With SevenNet-l3i5 (machine-learned potential), we obtain for neutral antisite Zr on the Cd sublattice (Zr(Cd)) (site 2 of 2) in Cd2HfZrO6 (cadmium hafnium zirconium oxide) (R3) (relative to the pure elements, supercell of 30 atoms) a formation energy of -3.03 eV.
Calculations on GeSi7W4 (Amm2) with r²SCAN yield a density of electronic states g(E) within roughly 0.4 eV on either side of the Fermi level of 0.112 states/eV per atom.
Calculations on a neutral Ga-on-Al antisite (site 2 of 3) in Mg2GaAl3O8 (P1) (28-atom cell, from the pure elements) with LDA (remark: doubtful: it includes the strain energy of another functional's geometry) yield a formation energy of 3.33 eV.
Calculations on a neutral vacant O site (Va(O)) (site 3 of 4) in NbTi3O8 (niobium titanium oxide) (P2/m) (relative to the pure elements, supercell of 24 atoms) with LDA (remark: doubtful: it includes the strain energy of another functional's geometry) yield a formation energy of 6.05 eV.
With rev-vdW-DF2, we obtain for a free-standing 2D crystal of GeSb2SeTe3 (R3m) (1L) (remark: doubtful) an ionisation energy of 5.37 eV.
Calculations on GaBSb2 (P3m1) with PBEsol yield a density of electronic states g(E) within roughly 0.4 eV on either side of the Fermi level of 0.129 states/eV per atom.
Calculations on the (101) surface of ε-TiH2 (I4/mmm) (12.7 Å film) with PBE yield a work function φ of 4.13 eV.
With PBEsol, we obtain for the fluorite-type PtSn2 (111) surface (film thickness 11.3 Å) a density of electronic states g(E) within roughly 0.2 eV on either side of the Fermi level of 0.420 states/eV per atom.
When Co (P63/mmc) is measured, the saturation moment per atom is 1.715 μB (hcp, 0 K). With PBE, we obtain for alpha-cobalt (P6_3/mmc) a net magnetic moment μ of 1.58 μ_B/atom.
Calculations on K2NaCoF6 (F-43m) with MS2 (remark: doubtful) yield a density of electronic states g(E) within roughly 0.4 eV on either side of the Fermi level of 0.394 states/eV per atom and a spin polarization around the Fermi energy of -95.09 %.
Calculations on Lu-site Zr (Zr(Lu)) in LuYAl2O6 (lutetium yttrium aluminum oxide) (Imm2) (sublattice concentration 1/4) with PBE (remark: doubtful) yield a largest single-site spin moment (m_max) of 0.350 μB.
As measured, MnNi (Pm-3m) has a volume of 13.23 Å³/atom (diffraction). With MEAM (force field), we obtain for B2 MnNi (Pm-3m) a volume per atom of 11.7 Å³/atom.
With PET-OMAD-S (machine-learned potential), we obtain for the (100) surface of ScAg2 (I4/mmm) (8.9 Å film) a surface energy per unit area of 1.61 J/m².
With r2SCAN+D3(BJ), we obtain for HfZrTa2Se8 (P2/m) a unit-cell parameter a of 6.280 Å, a cell parameter along the b axis of 3.605 Å, a c-axis length of 12.44 Å and a β (conventional cell) of 90.19 °.
With PBEsol, we obtain for Zn-site Cu (Cu(Zn)) in Cd2SeTe2Zn (Imm2) (sublattice concentration 1/5) (remark: doubtful) a total magnetization of the cell of 0.249 μB and a largest single-site spin moment (m_max) of 0.067 μB.
With WC, we obtain for the intermetallic NbMo2 (10-10) surface (P-3m1) (film thickness 13.1 Å) (remark: doubtful: the cells may differ in a second way, such as a distortion that only some of them made, so their differences needn't come from the stated change) a density of electronic states g(E) within roughly 0.2 eV on either side of the Fermi level of 0.900 states/eV per atom.
In the lab, SrRuO3 (Pnma) shows an ordered moment of 1.4 μB (for Ru, neutron powder diffraction). With HSE03, we obtain for SrRuO3 (Imma) a largest single-site spin moment (m_max) of 1.147 μB.
With PBE, we obtain for the (010) surface of In2GaSb3 (indium gallium antimonide) (Imm2) (film thickness 20.7 Å) a mean nearest-neighbour (NN) spacing of 2.760 Å, a film thickness (nucleus to nucleus) of 18.75 Å and a min. internuclear distance of 2.693 Å.
Calculations on the (001) surface of Li2HOI (Pnma) (9.7 Å film) with HSE06@PBE yield an EA of 1.70 eV.
With optB88-vdW, we obtain for the (11-20) surface of SnSiGe2 (P3m1) (8.2 Å film, hydrogen-capped) an EA of 3.49 eV.
With HSE06, we obtain for the (11-20) surface of MgPbO3 (magnesium lead oxide) (R3c) (film thickness 5.4 Å) an EA of 5.74 eV.
With PBEsol, we obtain for the (010) surface of Pb3Sn2S5 (lead tin sulfide) (C2/m) (film thickness 8.8 Å) an ionisation energy of 4.10 eV.
Calculations on a neutral vacant N site (Va(N)) (next to 2 Al and 4 Sc) in ScAlN2 (scandium aluminum nitride) (P4/mmm) (relative to the pure elements, supercell of 32 atoms) with PET-OMat-S (machine-learned potential) yield a formation energy of 3.53 eV.
In experiments on SiO2 (P42/mnm), the optical gap is 8.75 eV (single crystal, 290 K, optical absorption threshold). Calculations on α-quartz silica (P3_221) with PBE+D3(BJ) yield a calculated minimum direct energy gap of 6.155 eV.
With PBE, we obtain for Ga substituting for Si (next to 4 Si) in SiGe (P-6m2) (1 in 16) an energy of substitution of 0.32 eV.
With optB88-vdW, we obtain for CTe2Ti2 (Fmmm) a calculated band-gap energy of 0.00 eV.
Calculations on a thin film exposing the (100) face of intermetallic NbV (thickness ≈ 8 Å, Cr substituted for the outermost V) with LDA yield a net magnetic moment μ of 0.25 μ_B/atom.
With PBE, we obtain for CuPt-ordered AsGa2Sb (R3m) (remark: doubtful) a density of electronic states g(E) within roughly 0.4 eV on either side of the Fermi level of 0.039 states/eV per atom.
With PBEsol, we obtain for the (10-10) surface of ReRu (R-3m) (6.3 Å film) a surface energy per unit area of 3.43 J/m².
When AlN (F-43m) is measured, a = 4.38 Å (zincblende). When AlN (wurtzite, P63mc) is measured, the density is 3.26 g/cm³ (300 K). Calculations on AlN (F-43m) with LDA yield a unit-cell parameter a of 4.342 Å, a ρ_calc of 3.325 g/cm3, a mean nearest-neighbour (NN) spacing of 1.880 Å and a min. internuclear distance of 1.880 Å.
With PBE, we obtain for Au substituting for Cu in Be8Cu2MgCd (P-4m2) (1 in 8) an energy of substitution of -0.39 eV.
Calculations on HfTiN2 (Pmmn) with r²SCAN yield a density of electronic states g(E) within roughly 0.4 eV on either side of the Fermi level of 0.349 states/eV per atom.